Within LDA, Sr2LaRuO6 (R-3) is found to have a largest on-site spin moment of 1.724 Bohr magnetons.
Within PBE, tetragonal WSi2 (I4/mmm) (-3.6% biaxial strain in the (001) plane) is found to have an average volume per atom of 13 Å^3/atom. In the lab, unstrained WSi2 (I4/mmm) shows a volume of 13.48 Å³/atom (diffraction).
In2GaAlO6 (P-6m2) was studied in HSEsol, where its theoretical VBM–CBM gap equals 3.4 eV.
GaLuO3 (R-3) was studied in PBEsol (remark: doubtful), where its directional harmonic mean hole mass ⟨1/m_h*⟩⁻¹ equals 1.679 m0.
A 2D form of ordered W0.5Mo0.5Se2 (biaxially strained in plane by +3%) was studied in PBEsol, where its electron effective mass equals 0.37 m0.
Tl2Te5 (I4/m) was studied in PBE, where its elastic constant C33 equals 37.55 GPa, its elastic constant C44 equals 5.72 GPa, its Poisson's ratio (Hill) equals 0.201, its longitudinal acoustic velocity (polycrystalline average) equals 1.917 km s⁻¹, its transverse elastic wave velocity in the polycrystal equals 1.173 km s⁻¹ and its Debye temperature (elastic) equals 114.1 K.
Within r²SCAN, NiSi2 (Fm-3m) (at 1.5 GPa) is found to have a theoretical VBM–CBM gap of 0.0 eV.
BaCaTi2O6 (P4mm) (+2% uniaxial deformation along [110]) was studied in MS2, where its electron effective mass equals 0.71 m0.